Relaxed structures from a DFT study of Cd on B's site in BP (F-43m)

They can include metastable forms and reference structures, such as a clean host or a free molecule. Learned potentials proposed many of the starting structures, and made any amorphous part.

A periodic cell (B26CdP27, charge -1), relaxed in r2SCAN with forces of up to 0.14 eV/Å left:
54
Lattice="-6.8043 0 6.8043 0 6.8043 6.8043 -6.8043 6.8043 0" pbc="T T T"
B -6.803 4.509 2.304
B -9.097 6.805 2.306
B -4.51 6.806 2.307
B -6.804 9.102 2.305
P -3.401 3.403 3.397
P -5.671 5.672 3.396
P -7.937 7.939 3.396
B -9.07 4.538 4.545
B -4.535 4.539 4.543
B -6.804 6.806 4.543
B -9.072 9.072 4.544
B -4.538 9.072 4.545
P -5.67 3.4 5.668
P -7.938 5.672 5.67
P -3.393 5.672 5.668
P -10.214 7.939 5.668
P -5.67 7.939 5.671
P -7.937 10.211 5.668
B -9.1 2.3 6.803
B -6.803 4.538 6.812
B -9.075 6.806 6.812
B -4.533 6.804 6.812
B -11.309 9.11 6.819
B -6.805 9.073 6.812
B -9.102 11.306 6.819
B -4.507 11.31 6.803
P -7.936 3.397 7.935
P -10.215 5.673 7.935
P -5.668 5.671 7.939
P -7.94 7.939 7.939
P -3.392 7.937 7.935
P -10.206 10.208 7.909
P -5.672 10.213 7.934
P -12.318 8.102 8.112
P -8.092 12.315 8.109
B -9.068 4.542 9.075
B -6.804 6.805 9.08
B -9.073 9.074 9.079
B -4.54 9.069 9.075
B -11.338 11.342 9.08
P -7.936 5.672 10.212
P -10.208 7.919 10.203
P -5.671 7.938 10.212
P -12.493 10.206 10.203
P -7.919 10.209 10.203
P -10.203 12.496 10.203
B -9.105 6.824 11.313
B -6.819 9.11 11.316
B -13.594 11.305 11.316
B -11.306 13.591 11.313
P -8.13 8.139 12.29
P -12.28 12.274 12.29
P -10.206 10.207 12.485
Cd -6.801 6.806 13.554

A periodic cell (B26CdP27, charge +1), relaxed in r2SCAN with forces of up to 0.16 eV/Å left:
54
Lattice="-6.8043 0 6.8043 0 6.8043 6.8043 -6.8043 6.8043 0" pbc="T T T"
B -2.29 0.02 2.296
B -4.537 2.269 2.271
B -0.018 2.295 2.3
B -6.786 4.514 2.297
B -2.267 4.538 2.272
B -4.512 6.787 2.301
P -3.402 3.403 3.403
P -5.671 5.673 3.422
P -7.937 7.938 3.422
B -9.073 4.537 4.542
B -4.533 4.533 4.547
B -6.804 6.806 4.548
B -9.074 9.077 4.547
B -4.535 9.073 4.542
P -5.684 3.406 5.668
P -7.939 5.671 5.673
P -3.405 5.684 5.669
P -10.203 7.926 5.669
P -5.669 7.94 5.673
P -7.924 10.205 5.669
B -9.103 2.304 6.802
B -4.54 2.268 6.774
B -6.809 4.538 6.81
B -2.264 4.539 6.774
B -9.073 6.799 6.81
B -4.535 6.81 6.811
B -6.8 9.071 6.81
B -4.503 11.306 6.803
P -7.942 3.404 7.933
P -10.207 5.666 7.933
P -5.674 5.677 7.932
P -7.934 7.933 7.932
P -3.401 7.946 7.932
P -5.666 10.206 7.932
P -10.207 10.207 7.967
P -12.311 8.107 8.171
P -8.099 12.312 8.162
B -4.548 4.547 9.074
B -6.804 6.805 9.074
B -9.061 9.063 9.074
P -7.935 5.672 10.202
P -10.201 7.931 10.215
P -5.673 7.939 10.201
P -12.484 10.207 10.213
P -7.929 10.209 10.211
P -10.209 12.483 10.213
B -6.801 4.502 11.3
B -9.106 6.804 11.299
B -4.501 6.806 11.298
B -6.808 9.109 11.298
P -8.144 8.152 12.289
P -12.267 12.258 12.287
P -10.205 10.206 12.493
Cd -6.793 6.812 13.522

A periodic cell (B26CdP27, charge +3), relaxed in r2SCAN with forces of up to 0.20 eV/Å left:
54
Lattice="-6.8043 0 6.8043 0 6.8043 6.8043 -6.8043 6.8043 0" pbc="T T T"
B -2.304 2.303 0.029
B -4.499 4.501 0.029
B -2.28 0.035 2.267
B -4.538 2.266 2.281
B -0.027 2.281 2.268
B -6.774 4.521 2.268
B -2.264 4.537 2.281
B -4.525 6.768 2.265
P -3.402 3.402 3.402
P -5.675 5.675 3.412
P -7.932 7.932 3.412
B -4.51 0.021 4.511
B -6.794 2.297 4.509
B -2.266 2.269 4.529
B -9.068 4.538 4.538
B -4.537 4.534 4.529
B -0.006 4.506 4.51
B -6.803 6.804 4.535
B -2.292 6.782 4.512
B -4.54 9.069 4.538
P -5.682 3.423 5.665
P -7.935 5.674 5.666
P -3.422 5.679 5.667
P -10.185 7.928 5.666
P -5.672 7.933 5.666
P -7.925 10.184 5.665
B -4.518 2.287 6.751
B -6.807 4.545 6.803
B -2.283 4.517 6.753
B -9.063 6.801 6.803
B -4.544 6.807 6.804
B -6.8 9.062 6.804
P -7.939 3.425 7.932
P -10.182 5.666 7.932
P -5.677 5.678 7.93
P -7.93 7.929 7.93
P -3.425 7.941 7.932
P -5.667 10.182 7.932
P -10.206 10.205 7.961
P -12.268 8.145 8.151
P -8.145 12.263 8.157
B -4.547 4.543 9.061
B -6.803 6.804 9.07
B -9.061 9.063 9.061
P -7.925 5.676 10.2
P -5.681 7.931 10.2
P -10.202 7.954 10.206
P -12.466 10.202 10.202
P -7.946 10.209 10.202
P -10.211 12.457 10.207
P -8.184 8.193 12.29
P -12.228 12.224 12.293
P -10.206 10.206 12.481
Cd -6.805 6.806 13.509

A periodic cell (B26CdP27, atomic moments summing to 0.7 μB), relaxed in r2SCAN with forces of up to 0.12 eV/Å left:
54
Lattice="-6.8043 0 6.8043 0 6.8043 6.8043 -6.8043 6.8043 0" pbc="T T T"
B -4.538 2.266 2.272
B -0.01 2.296 2.304
B -6.793 4.51 2.304
B -9.096 6.815 2.305
B -4.511 6.796 2.305
P -3.401 3.403 3.401
P -5.67 5.673 3.41
P -7.937 7.938 3.41
B -9.071 4.538 4.544
B -4.534 4.536 4.547
B -6.804 6.805 4.547
B -9.073 9.074 4.547
B -4.537 9.072 4.544
P -5.678 3.403 5.668
P -7.939 5.671 5.672
P -3.398 5.679 5.668
P -10.209 7.932 5.668
P -5.668 7.939 5.672
P -7.93 10.208 5.668
B -9.102 2.303 6.803
B -4.521 2.288 6.797
B -6.805 4.539 6.811
B -2.282 4.519 6.797
B -9.074 6.804 6.811
B -4.534 6.807 6.811
B -6.802 9.072 6.811
B -4.505 11.308 6.803
P -7.938 3.401 7.932
P -10.211 5.67 7.933
P -5.671 5.674 7.936
P -7.937 7.937 7.935
P -3.396 7.941 7.933
P -10.206 10.208 7.937
P -5.669 10.21 7.932
P -12.317 8.103 8.142
P -8.094 12.313 8.142
B -9.069 4.54 9.076
B -4.54 4.542 9.077
B -6.804 6.806 9.077
B -9.067 9.069 9.077
P -7.935 5.673 10.208
P -10.206 7.926 10.206
P -5.672 7.937 10.208
P -12.488 10.206 10.205
P -7.924 10.209 10.205
P -10.205 12.489 10.206
B -9.107 6.815 11.305
B -6.813 9.111 11.306
B -13.599 11.304 11.306
B -11.304 13.6 11.305
P -8.139 8.148 12.286
P -12.273 12.267 12.285
P -10.206 10.207 12.488
Cd -6.803 6.805 13.532

A periodic cell (B26CdP27, charge +2, atomic moments summing to 0.6 μB), relaxed in r2SCAN with forces of up to 0.14 eV/Å left:
54
Lattice="-6.8043 0 6.8043 0 6.8043 6.8043 -6.8043 6.8043 0" pbc="T T T"
B -2.304 2.306 0.016
B -4.499 4.5 0.016
B -2.288 0.028 2.287
B -4.537 2.269 2.278
B -0.023 2.29 2.286
B -6.78 4.516 2.286
B -2.266 4.538 2.278
B -4.515 6.779 2.287
P -3.401 3.403 3.406
P -5.673 5.676 3.418
P -7.934 7.935 3.418
B -4.506 0.014 4.505
B -6.8 2.302 4.503
B -9.07 4.539 4.542
B -4.536 4.535 4.54
B -0.003 4.505 4.504
B -6.804 6.805 4.543
B -2.297 6.793 4.505
B -9.071 9.075 4.54
B -4.538 9.071 4.542
P -5.682 3.415 5.669
P -7.936 5.674 5.672
P -3.412 5.682 5.67
P -10.195 7.929 5.67
P -5.671 7.937 5.672
P -7.925 10.196 5.669
B -4.527 2.28 6.765
B -6.808 4.543 6.808
B -2.276 4.526 6.765
B -9.068 6.802 6.809
B -4.54 6.809 6.809
B -6.8 9.068 6.808
P -7.94 3.415 7.934
P -10.195 5.667 7.934
P -5.676 5.679 7.933
P -7.931 7.932 7.933
P -3.413 7.943 7.934
P -5.668 10.195 7.934
P -10.206 10.208 7.969
P -12.285 8.132 8.165
P -8.127 12.283 8.164
B -4.549 4.548 9.07
B -6.804 6.806 9.075
B -9.059 9.063 9.07
P -7.931 5.674 10.203
P -10.2 7.944 10.214
P -5.676 7.937 10.203
P -12.474 10.207 10.21
P -7.938 10.208 10.21
P -10.211 12.471 10.214
P -8.166 8.175 12.29
P -12.246 12.239 12.289
P -10.206 10.207 12.487
Cd -6.803 6.806 13.53

A periodic cell (B63CdP64, charge +1), relaxed in r2SCAN:
128
Lattice="-9.0723 0 9.0723 0 9.0723 9.0723 -9.0723 9.0723 0" pbc="T T T"
B -4.541 4.539 0.008
B -6.761 6.755 0.007
B -2.273 0.021 2.277
B -4.533 2.264 2.269
B -9.063 6.761 2.311
B -4.536 6.804 2.271
P -3.4 3.399 3.401
P -5.671 5.669 3.403
P -7.934 7.942 3.411
P -10.192 10.21 3.408
B -4.535 0.019 4.537
B -6.806 2.264 4.54
B -9.066 4.54 4.533
B -4.537 4.532 4.537
B -0.007 4.538 4.543
B -11.332 6.805 4.542
B -6.803 6.803 4.54
B -2.27 6.804 4.536
B -9.068 9.072 4.542
B -11.34 11.337 4.536
B -6.802 11.343 4.541
P -5.674 3.399 5.673
P -7.938 5.673 5.673
P -3.404 5.668 5.67
P -10.203 7.941 5.676
P -5.67 7.941 5.671
P -12.471 10.206 5.676
P -7.935 10.207 5.674
P -10.206 12.468 5.671
B -6.794 0.018 6.793
B -9.085 2.331 6.753
B -11.341 4.547 6.806
B -6.805 4.539 6.806
B -13.605 6.805 6.814
B -9.07 6.806 6.808
B -4.537 6.804 6.804
B -0.005 6.753 6.758
B -11.338 9.072 6.809
B -6.804 9.072 6.806
B -13.612 11.337 6.806
B -9.072 11.336 6.807
B -4.538 11.343 6.805
B -11.345 13.598 6.802
B -6.804 13.604 6.806
P -7.942 3.409 7.942
P -10.206 5.676 7.941
P -5.671 5.673 7.938
P -12.471 7.94 7.943
P -7.938 7.941 7.941
P -3.408 7.943 7.934
P -10.205 10.205 7.943
P -5.672 10.207 7.937
P -12.477 12.468 7.94
P -7.937 12.465 7.939
P -10.208 14.717 7.936
P -14.742 10.208 7.953
Cd -9.064 0.056 9.065
B -11.393 2.332 9.062
B -6.753 2.331 9.084
B -9.072 4.545 9.075
B -4.531 4.54 9.065
B -11.339 6.807 9.077
B -6.804 6.806 9.073
B -2.306 6.761 9.065
B -13.606 9.072 9.078
B -9.072 9.072 9.076
B -4.539 9.072 9.07
B -11.342 11.337 9.075
B -6.804 11.336 9.075
B -9.073 13.597 9.074
P -10.204 3.408 10.205
P -12.474 5.673 10.208
P -7.938 5.676 10.208
P -14.739 7.941 10.211
P -10.207 7.94 10.21
P -5.673 7.941 10.205
P -12.475 10.207 10.211
P -7.939 10.206 10.208
P -3.404 10.21 10.193
P -14.716 12.506 10.206
P -10.209 12.466 10.21
P -5.669 12.468 10.207
P -12.502 14.709 10.206
P -7.936 14.717 10.209
P -16.81 10.396 10.42
P -10.382 16.779 10.387
B -11.34 4.539 11.341
B -6.802 4.548 11.344
B -9.074 6.806 11.342
B -4.538 6.805 11.335
B -11.342 9.072 11.343
B -6.806 9.071 11.341
B -13.607 11.343 11.344
B -9.073 11.337 11.343
B -11.341 13.605 11.343
B -6.801 13.598 11.346
B -15.821 9.083 11.399
B -18.131 11.407 11.398
P -10.208 5.672 12.474
P -12.477 7.941 12.476
P -7.941 7.94 12.472
P -14.714 10.198 12.506
P -10.211 10.207 12.474
P -5.674 10.207 12.472
P -17.013 12.508 12.506
P -12.476 12.47 12.477
P -7.94 12.469 12.477
P -14.743 14.743 12.476
P -10.204 14.709 12.504
P -12.489 16.994 12.491
B -6.811 6.804 13.606
B -13.609 9.078 13.611
B -9.077 9.071 13.606
B -11.342 11.344 13.609
B -13.607 13.614 13.612
P -10.211 7.941 14.737
P -12.504 10.198 14.715
P -7.954 10.209 14.741
P -14.742 12.47 14.744
P -10.204 12.507 14.715
P -17.015 14.706 14.714
P -12.472 14.744 14.746
P -14.729 16.995 14.73
B -11.395 9.084 15.822
P -10.414 10.398 16.806
P -16.834 16.769 16.831
P -12.502 12.507 17.015
P -14.714 14.708 17.015

A periodic cell (B63CdP64, atomic moments summing to 0.7 μB), relaxed in r2SCAN:
128
Lattice="-9.0723 0 9.0723 0 9.0723 9.0723 -9.0723 9.0723 0" pbc="T T T"
B -4.539 4.537 0.002
B -2.294 0.005 2.294
B -9.069 6.755 2.313
B -4.535 6.804 2.268
P -3.401 3.401 3.4
P -5.671 5.671 3.401
P -7.936 7.942 3.405
P -10.197 10.209 3.403
B -4.535 0.009 4.536
B -9.07 4.538 4.533
B -4.536 4.533 4.536
B -0.002 4.536 4.539
B -11.336 6.802 4.539
B -6.804 6.804 4.538
B -2.268 6.804 4.535
B -9.07 9.071 4.54
B -11.339 11.337 4.535
B -6.803 11.341 4.538
P -5.673 3.402 5.671
P -7.939 5.672 5.67
P -3.402 5.671 5.67
P -10.205 7.94 5.672
P -5.67 7.942 5.669
P -12.472 10.207 5.672
P -7.936 10.208 5.671
P -10.205 12.472 5.669
B -6.777 0.004 6.775
B -11.341 4.542 6.803
B -6.806 4.537 6.805
B -13.605 6.802 6.807
B -9.071 6.804 6.805
B -4.537 6.804 6.804
B -11.339 9.071 6.806
B -6.804 9.071 6.804
B -13.61 11.337 6.805
B -9.072 11.336 6.804
B -4.538 11.341 6.803
B -11.342 13.6 6.802
B -6.804 13.604 6.803
B -9.073 15.824 6.756
P -7.941 3.406 7.94
P -10.207 5.674 7.938
P -5.671 5.672 7.937
P -12.473 7.939 7.939
P -7.938 7.94 7.938
P -3.405 7.943 7.935
P -14.742 10.208 7.946
P -10.206 10.206 7.939
P -5.671 10.208 7.936
P -12.476 12.472 7.939
P -7.937 12.47 7.936
P -10.207 14.729 7.936
Cd -9.069 0.046 9.068
B -9.072 4.54 9.072
B -4.532 4.537 9.069
B -11.34 6.804 9.073
B -6.805 6.804 9.071
B -13.606 9.07 9.074
B -9.072 9.07 9.073
B -4.539 9.071 9.07
B -11.341 11.336 9.072
B -6.804 11.337 9.072
B -15.825 11.397 9.085
B -9.072 13.599 9.072
B -11.385 15.827 9.069
B -6.758 15.825 9.073
P -10.204 3.406 10.204
P -12.475 5.672 10.206
P -7.938 5.674 10.206
P -14.74 7.942 10.207
P -10.207 7.94 10.207
P -5.672 7.94 10.204
P -12.474 10.208 10.208
P -7.939 10.207 10.206
P -3.403 10.209 10.196
P -14.715 12.505 10.2
P -10.208 12.47 10.207
P -5.67 12.473 10.205
P -12.501 14.714 10.199
P -7.937 14.729 10.206
P -16.811 10.398 10.411
P -10.384 16.793 10.387
B -11.339 4.537 11.339
B -6.803 4.542 11.341
B -9.073 6.804 11.339
B -4.539 6.802 11.336
B -11.341 9.071 11.341
B -6.805 9.071 11.339
B -13.607 11.341 11.342
B -9.072 11.337 11.34
B -4.535 11.337 11.339
B -11.341 13.604 11.341
B -6.803 13.601 11.342
B -15.824 9.081 11.393
B -18.131 11.398 11.394
P -10.207 5.672 12.474
P -12.476 7.942 12.475
P -7.939 7.939 12.472
P -14.715 10.199 12.502
P -10.209 10.208 12.473
P -5.673 10.208 12.472
P -17.017 12.506 12.502
P -12.474 12.473 12.473
P -7.94 12.473 12.475
P -14.743 14.744 12.473
P -10.2 14.714 12.5
P -12.493 17.008 12.492
B -6.808 6.802 13.605
B -13.609 9.077 13.608
B -9.074 9.07 13.604
B -11.342 11.341 13.606
B -6.806 11.337 13.609
B -13.608 13.609 13.609
P -10.209 7.942 14.738
P -12.503 10.199 14.714
P -7.948 10.209 14.74
P -14.743 12.473 14.742
P -10.201 12.506 14.714
P -17.018 14.713 14.715
P -12.473 14.744 14.743
P -14.724 17.008 14.723
B -11.393 9.083 15.823
B -9.086 11.397 15.824
P -10.411 10.402 16.805
P -16.831 16.79 16.83
P -12.503 12.506 17.015
P -14.716 14.713 17.016
B -11.393 11.398 18.131

A periodic cell (B63CdP64, charge -1), relaxed in r2SCAN:
128
Lattice="-9.0723 0 9.0723 0 9.0723 9.0723 -9.0723 9.0723 0" pbc="T T T"
P -3.401 3.4 3.401
P -5.67 5.669 3.403
P -7.939 7.939 3.401
P -10.204 10.204 3.403
B -4.536 4.535 4.537
B -11.342 6.804 4.542
B -6.806 6.806 4.537
B -2.266 6.806 4.539
B -9.072 9.072 4.538
B -4.536 9.075 4.539
B -11.338 11.337 4.538
B -6.804 11.342 4.541
P -5.671 3.4 5.673
P -7.938 5.668 5.671
P -3.401 5.67 5.673
P -10.206 7.939 5.672
P -5.669 7.938 5.672
P -12.477 10.204 5.669
P -7.939 10.205 5.672
P -10.206 12.475 5.67
B -11.341 4.538 6.806
B -6.806 4.536 6.809
B -13.606 6.804 6.806
B -9.072 6.804 6.806
B -4.535 6.806 6.809
B -11.341 9.072 6.805
B -6.805 9.072 6.806
B -13.608 11.337 6.808
B -9.073 11.34 6.805
B -4.538 11.341 6.806
B -11.338 13.607 6.809
B -6.805 13.605 6.806
P -7.94 3.401 7.943
P -10.206 5.671 7.94
P -5.669 5.669 7.941
P -12.474 7.939 7.941
P -7.938 7.937 7.94
P -3.399 7.939 7.942
P -14.744 10.205 7.942
P -10.208 10.207 7.939
P -5.67 10.205 7.94
P -12.477 12.475 7.941
P -7.94 12.473 7.941
P -10.206 14.743 7.942
Cd -9.072 0.005 9.075
B -9.072 4.538 9.074
B -11.34 6.805 9.073
B -6.804 6.804 9.074
B -13.609 9.071 9.075
B -9.073 9.073 9.073
B -4.536 9.072 9.074
B -11.341 11.34 9.075
B -6.805 11.34 9.073
B -15.826 11.391 9.088
B -13.608 13.61 9.08
B -9.073 13.609 9.075
B -11.389 15.827 9.089
P -10.203 3.4 10.206
P -12.475 5.669 10.206
P -7.94 5.672 10.207
P -14.745 7.939 10.208
P -10.207 7.938 10.208
P -5.671 7.94 10.207
P -12.475 10.204 10.208
P -7.938 10.207 10.208
P -3.4 10.203 10.206
P -14.716 12.501 10.2
P -10.206 12.473 10.207
P -5.669 12.475 10.207
P -12.5 14.717 10.202
P -7.939 14.743 10.208
P -16.822 10.397 10.398
P -10.394 16.824 10.397
B -11.338 4.536 11.339
B -6.805 4.54 11.343
B -13.608 6.806 11.34
B -9.073 6.805 11.342
B -4.541 6.805 11.343
B -11.341 9.073 11.342
B -6.805 9.072 11.342
B -13.606 11.341 11.343
B -9.073 11.34 11.343
B -4.537 11.337 11.339
B -11.341 13.604 11.344
B -6.806 13.607 11.34
B -15.827 9.086 11.392
B -18.132 11.391 11.394
B -9.086 15.827 11.391
B -11.39 18.132 11.393
P -10.206 5.669 12.477
P -12.475 7.938 12.477
P -7.941 7.94 12.476
P -14.716 10.197 12.504
P -10.206 10.205 12.476
P -5.668 10.204 12.478
P -17.021 12.502 12.504
P -12.474 12.473 12.476
P -7.939 12.475 12.478
P -14.744 14.743 12.476
P -10.199 14.717 12.502
P -12.5 17.019 12.502
B -6.805 6.805 13.606
B -9.074 9.072 13.612
B -11.341 11.341 13.609
B -6.806 11.338 13.61
B -18.14 13.611 13.612
B -13.609 13.609 13.612
B -9.077 13.61 13.609
B -13.61 18.137 13.611
P -10.206 7.939 14.747
P -12.501 10.196 14.719
P -7.939 10.205 14.745
P -14.744 12.473 14.746
P -10.195 12.5 14.718
P -17.019 14.719 14.721
P -12.473 14.743 14.747
P -14.72 17.019 14.721
B -11.389 9.085 15.83
B -9.084 11.39 15.829
B -18.132 15.828 15.832
B -15.828 18.133 15.83
P -10.395 10.396 16.825
P -16.824 16.825 16.827
P -12.501 12.501 17.024
P -14.719 14.718 17.021
B -11.391 11.39 18.135
B -13.611 13.61 18.141
B -15.829 15.828 18.135

A periodic cell (B63CdP64, charge +1), relaxed in r2SCAN with forces of up to 0.14 eV/Å left:
128
Lattice="-9.0723 0 9.0723 0 9.0723 9.0723 -9.0723 9.0723 0" pbc="T T T"
B -2.317 2.319 0.001
B -4.533 4.534 0.004
B -2.313 0 2.315
B -4.539 2.269 2.271
B 0.001 2.319 2.319
B -6.804 4.535 2.27
B -2.27 4.541 2.272
B -9.064 6.767 2.303
B -4.535 6.805 2.27
B -6.766 9.065 2.306
P -3.402 3.402 3.404
P -5.671 5.671 3.404
P -7.939 7.94 3.415
P -10.206 10.207 3.415
B -4.534 0.003 4.535
B -6.806 2.268 4.538
B -9.062 4.538 4.539
B -4.536 4.536 4.538
B -0.003 4.534 4.535
B -11.339 6.807 4.54
B -6.803 6.803 4.54
B -2.268 6.805 4.537
B -9.072 9.073 4.542
B -4.537 9.063 4.539
B -11.342 11.342 4.541
B -6.806 11.34 4.542
P -5.672 3.402 5.673
P -7.938 5.673 5.674
P -3.402 5.672 5.673
P -10.207 7.941 5.677
P -5.672 7.939 5.674
P -12.476 10.207 5.674
P -7.939 10.206 5.677
P -10.206 12.475 5.673
B -9.067 2.305 6.769
B -11.34 4.541 6.808
B -6.804 4.538 6.805
B -13.602 6.803 6.804
B -9.072 6.806 6.806
B -4.538 6.803 6.805
B -11.341 9.073 6.806
B -6.805 9.071 6.807
B -2.304 9.066 6.768
B -13.609 11.34 6.807
B -9.073 11.339 6.807
B -4.54 11.34 6.808
B -11.341 13.607 6.806
B -6.802 13.601 6.804
P -7.941 3.413 7.942
P -10.206 5.676 7.942
P -5.673 5.673 7.94
P -12.472 7.939 7.94
P -7.94 7.939 7.941
P -3.412 7.94 7.941
P -14.739 10.2 7.94
P -10.207 10.206 7.94
P -5.676 10.206 7.941
P -12.474 12.473 7.941
P -7.939 12.471 7.94
P -10.2 14.736 7.938
B -6.768 2.304 9.068
B -9.073 4.541 9.075
B -4.538 4.537 9.063
B -11.341 6.805 9.074
B -6.805 6.806 9.074
B -2.301 6.767 9.066
B -13.604 9.071 9.074
B -9.072 9.072 9.074
B -4.54 9.073 9.074
B -11.339 11.339 9.073
B -6.804 11.34 9.075
B -9.071 13.603 9.073
P -10.208 3.415 10.21
P -12.475 5.673 10.208
P -7.94 5.676 10.208
P -14.738 7.936 10.201
P -10.207 7.939 10.207
P -5.675 7.941 10.208
P -12.471 10.206 10.207
P -7.939 10.207 10.207
P -3.413 10.207 10.207
P -14.718 12.501 10.215
P -10.206 12.471 10.207
P -5.671 12.475 10.208
P -12.5 14.717 10.214
P -7.936 14.736 10.202
P -16.826 10.417 10.419
P -10.412 16.821 10.414
B -6.807 4.541 11.341
B -9.073 6.806 11.342
B -4.538 6.807 11.341
B -11.339 9.071 11.34
B -6.805 9.074 11.341
B -13.602 11.339 11.34
B -9.071 11.34 11.341
B -11.338 13.603 11.34
P -10.206 5.673 12.477
P -12.474 7.94 12.475
P -7.939 7.94 12.473
P -14.718 10.214 12.503
P -10.206 10.206 12.472
P -5.673 10.207 12.477
P -17.015 12.507 12.509
P -12.475 12.476 12.477
P -7.939 12.474 12.475
P -14.745 14.746 12.475
P -10.212 14.717 12.502
P -12.505 17.015 12.507
B -6.804 6.803 13.603
B -9.073 9.072 13.605
B -11.338 11.339 13.604
B -13.607 13.609 13.608
P -10.2 7.936 14.74
P -12.501 10.214 14.719
P -7.939 10.2 14.741
P -14.744 12.475 14.746
P -10.213 12.501 14.719
P -17.014 14.71 14.713
P -12.474 14.745 14.746
P -14.714 17.013 14.715
B -18.134 15.816 15.819
B -15.821 18.135 15.822
P -10.417 10.416 16.828
P -16.812 16.804 16.813
P -12.507 12.507 17.017
P -14.712 14.71 17.016
B -15.817 15.815 18.135
Cd -18.129 18.133 18.132

A periodic cell (B63CdP64, atomic moments summing to 0.6 μB), relaxed in r2SCAN with forces of up to 0.14 eV/Å left:
128
Lattice="-9.0723 0 9.0723 0 9.0723 9.0723 -9.0723 9.0723 0" pbc="T T T"
B -4.536 4.536 -0.001
B -2.323 -0.001 2.322
B -4.541 2.271 2.27
B 0.001 2.321 2.321
P -3.402 3.402 3.402
P -5.672 5.671 3.401
P -7.94 7.941 3.409
P -10.208 10.207 3.411
B -4.536 0.002 4.535
B -2.27 2.27 4.54
B -9.069 4.537 4.536
B -4.537 4.538 4.536
B -11.342 6.806 4.538
B -6.806 6.805 4.537
B -9.074 9.074 4.54
B -4.537 9.069 4.536
B -6.805 11.341 4.537
P -5.672 3.402 5.671
P -7.939 5.671 5.671
P -3.402 5.671 5.671
P -10.206 7.938 5.673
P -5.671 7.939 5.671
P -12.476 10.205 5.671
P -7.938 10.207 5.672
P -10.206 12.476 5.671
B -4.536 2.268 6.805
B -11.341 4.538 6.805
B -6.806 4.538 6.805
B -13.602 6.802 6.8
B -9.072 6.806 6.806
B -4.538 6.805 6.804
B -11.34 9.073 6.804
B -6.805 9.073 6.805
B -9.072 11.341 6.804
B -4.538 11.341 6.804
B -11.339 13.61 6.806
B -6.801 13.603 6.8
P -7.941 3.408 7.941
P -10.207 5.672 7.938
P -5.671 5.671 7.938
P -12.472 7.936 7.937
P -7.938 7.939 7.939
P -3.409 7.941 7.94
P -14.741 10.199 7.936
P -10.207 10.207 7.938
P -5.672 10.207 7.938
P -12.473 12.474 7.938
P -7.937 12.473 7.937
P -10.199 14.742 7.936
B -9.074 4.54 9.073
B -4.536 4.537 9.068
B -11.34 6.805 9.072
B -6.806 6.805 9.072
B -13.605 9.072 9.07
B -9.073 9.073 9.073
B -4.54 9.074 9.074
B -11.34 11.34 9.072
B -6.805 11.341 9.072
B -15.836 11.378 9.071
B -2.323 11.394 9.071
B -9.071 13.605 9.07
B -11.375 15.839 9.072
P -10.208 3.41 10.207
P -12.476 5.671 10.205
P -7.938 5.672 10.206
P -14.74 7.936 10.199
P -10.207 7.938 10.207
P -5.673 7.937 10.206
P -12.473 10.205 10.205
P -7.938 10.207 10.206
P -3.412 10.207 10.208
P -14.719 12.497 10.204
P -10.205 12.472 10.205
P -5.672 12.476 10.206
P -12.498 14.72 10.205
P -7.936 14.741 10.198
P -16.83 10.409 10.412
P -10.413 16.832 10.413
B -11.342 4.541 11.341
B -6.806 4.537 11.34
B -13.608 6.806 11.339
B -9.073 6.805 11.339
B -4.538 6.806 11.341
B -11.34 9.073 11.34
B -6.805 9.073 11.339
B -13.605 11.339 11.339
B -9.073 11.34 11.339
B -11.339 13.605 11.338
B -6.807 13.61 11.338
B -15.833 9.074 11.381
B -9.073 15.838 11.375
P -10.206 5.67 12.476
P -12.474 7.938 12.474
P -7.938 7.936 12.472
P -14.718 10.201 12.499
P -10.206 10.205 12.473
P -5.671 10.205 12.476
P -17.02 12.504 12.505
P -12.473 12.472 12.472
P -7.938 12.474 12.473
P -14.743 14.74 12.472
P -10.206 14.72 12.498
P -12.507 17.018 12.507
B -9.072 4.536 13.607
B -11.339 6.806 13.608
B -6.801 6.802 13.601
B -9.071 9.072 13.604
B -11.34 11.339 13.604
B -6.806 11.34 13.608
B -13.607 13.606 13.606
P -10.2 7.936 14.74
P -12.5 10.201 14.717
P -7.936 10.199 14.74
P -14.743 12.471 14.742
P -10.205 12.497 14.719
P -17.015 14.712 14.711
P -12.472 14.741 14.742
P -14.71 17.014 14.71
B -11.382 9.074 15.832
B -9.072 11.378 15.835
B -18.128 15.82 15.819
B -15.816 18.131 15.815
P -10.414 10.409 16.83
P -16.809 16.811 16.81
P -12.506 12.504 17.019
P -14.712 14.712 17.014
B -15.819 15.819 18.128
Cd -18.133 18.139 18.133

A periodic cell (B26CdP27, charge +2, net moment 1 μB), relaxed in HSE06 with forces of up to 0.21 eV/Å left:
54
Lattice="-6.8043 0 6.8043 0 6.8043 6.8043 -6.8043 6.8043 0" pbc="T T T"
B -2.303 2.306 0.016
B -4.5 4.501 0.016
B -2.287 0.031 2.286
B -4.538 2.268 2.279
B -0.025 2.292 2.287
B -6.778 4.515 2.287
B -2.265 4.539 2.279
B -4.516 6.776 2.286
P -3.401 3.403 3.401
P -5.674 5.675 3.422
P -7.934 7.935 3.421
B -4.505 0.015 4.505
B -6.799 2.303 4.503
B -2.27 2.273 4.539
B -9.071 4.537 4.544
B -4.533 4.534 4.539
B -0.004 4.503 4.503
B -6.804 6.806 4.547
B -2.298 6.791 4.505
B -4.536 9.073 4.544
P -5.684 3.421 5.667
P -7.938 5.672 5.67
P -3.418 5.684 5.668
P -10.19 7.926 5.668
P -5.669 7.938 5.67
P -7.923 10.19 5.667
B -4.528 2.279 6.757
B -6.807 4.546 6.809
B -2.275 4.527 6.757
B -9.065 6.802 6.81
B -4.542 6.809 6.81
B -6.8 9.065 6.809
P -7.94 3.419 7.931
P -10.191 5.667 7.931
P -5.675 5.677 7.933
P -7.932 7.933 7.933
P -3.416 7.944 7.931
P -5.667 10.192 7.931
P -10.206 10.207 7.974
P -12.27 8.148 8.179
P -8.142 12.268 8.179
B -4.549 4.548 9.073
B -6.803 6.805 9.072
B -9.059 9.062 9.074
P -7.929 5.676 10.2
P -10.202 7.943 10.213
P -5.678 7.934 10.2
P -12.475 10.206 10.21
P -7.937 10.209 10.21
P -10.21 12.472 10.213
P -8.163 8.173 12.289
P -12.249 12.242 12.289
P -10.206 10.208 12.49
Cd -6.803 6.805 13.527
